Simulation summary

At the DFT-HSE06 level, a 2D sheet of HfZrSe4 (remark: doubtful: the step to a band edge, which was taken from another method's bands, may not hold here) shows a theoretical smallest direct gap of 1.083 eV.
In the lab, unstrained CdSe (zincblende, F-43m) shows a band gap of 1.7 eV (300 K). At the DFT-PBE level, zinc-blende cadmium(II) selenide (F-43m) ((111)-plane biaxial strain: -0.75%) shows a theoretical smallest direct gap of 0.589 eV.
At the DFT-PBEsol level, Pb3ZrTi2O9 (Pmm2) (ε_biax = -4.5% in the (010) plane, all other strains zero) shows a theoretical smallest direct gap of 2.205 eV.
At the DFT-PBE level, TiSi2O6 (C222) shows a theoretical smallest direct gap of 4.269 eV.
At the AM05 level, orthorhombic sodium borofluoride shows a theoretical smallest direct gap of 8.434 eV.
According to GLLB-SC, a sheet of InBr3 has a theoretical smallest direct gap of 5.266 eV.
At the HSE06@PBE level, Al2SeS (Pmn2_1) (pressurized to 2 GPa) shows a theoretical smallest direct gap of 2.636 eV.
As measured, unstrained TiO2 (anatase, I41/amd) has a smallest direct gap of 3.98 eV (experiment quoted from earlier work). According to DFT-PBEsol, anatase (titanium(IV) oxide) (uniaxial strain ε = +1.2% along [001]) has a theoretical smallest direct gap of 2.464 eV.